Simulation summary

modderite (cobalt monoarsenide), +3% biaxial strain in the (001) plane
functional: SevenNet-l3i5 (machine-learned potential)
volume: 14 Å³/atom
observed: unstrained CoAs (Pnma): volume = 13.52 Å³/atom (diffraction)

ordered Ge0.25Si0.75 (space group R3m, no. 160), -1.5% biaxial strain in the (0001) plane
functional: LDA
remark: without LO-TO splitting
top optical phonon: 517 cm-1
observed: Ge0.25Si0.75 (diamond-type random alloy, Fd-3m): highest zone-centre phonon = 502 cm⁻¹ (film, 300 K, Raman scattering)

ordered W0.5Mo0.5S2 (space group P-6m2, no. 187), -2% biaxial strain in the (0001) plane
functional: GFN1-xTB (tight binding)
remark: doubtful: it relaxed to a cell whose proportions differ from the given one's by over 8%; without LO-TO splitting
top optical phonon: 458 cm-1

RuCoNi2Si8 (space group P4mm, no. 99)
functional: PW91
remark: doubtful: it includes the strain energy of another functional's geometry
energy of formation: -0.3 eV/atom

tetragonal yttrium oxide chloride (space group P4/nmm, no. 129), +1.5% biaxial strain in the (110) plane
functional: PBE
lattice constant a: 3.922 Å
lattice constant c: 6.858 Å
density: 4.419 g/cm³
mean distance to the nearest neighbour: 2.530 Å
shortest distance from O to its first shell of neighbours: 2.256 Å
longest distance from O to its first shell of neighbours: 2.256 Å
observed: unstrained YOCl (P4/nmm): a = 3.895, c = 6.584 Å (powder X-ray diffraction)

niobia (space group Cmmm, no. 65), +2.4% uniaxial strain along [100], other dimensions held
functional: HSE06@PBE
theoretical smallest direct gap: 3.990 eV
observed: unstrained Nb2O5 (orthorhombic, Pbam): band gap = 3.5 eV

zinc blende aluminium phosphide (space group F-43m, no. 216), +1.6% uniaxial strain along [110]
functional: PBEsol+D3
volume: 21 Å³/atom

WReS2Te2 (space group P-6m2)
functional: PBE+D3(BJ)
density: 9.163 g/cm³
mean distance to the nearest neighbour: 2.558 Å
lattice constant a: 3.379 Å
lattice constant c: 12.64 Å
mean distance from the Re site to its 6 nearest neighbours: 2.409 Å

Si5C3 (space group P-43m, no. 215), -3% biaxial strain in the (001) plane
functional: r²SCAN
theoretical band gap: 0.0 eV

GdCuSb (space group P63/mmc, no. 194)
functional: PBE
net moment: 2.5 μB/atom

beta-trimagnesium diarsenide (space group P-3m1, no. 164)
functional: PBEsol
density: 3.522 g/cm³
mean distance to the nearest neighbour: 2.665 Å
lattice constant a: 4.260 Å
lattice constant c: 6.684 Å
mean distance from the As site to its 7 nearest neighbours: 2.753 Å
observed: a = 4.264, c = 6.738 Å (La2O3 type); Mg3As2 (phase not stated): density = 3.148 g/cm³ (298 K, cubic)

Ag2YInTe4 (space group I-4, no. 82)
functional: revPBE
remark: doubtful
hole mass (harmonic mean over directions): 0.702 m_e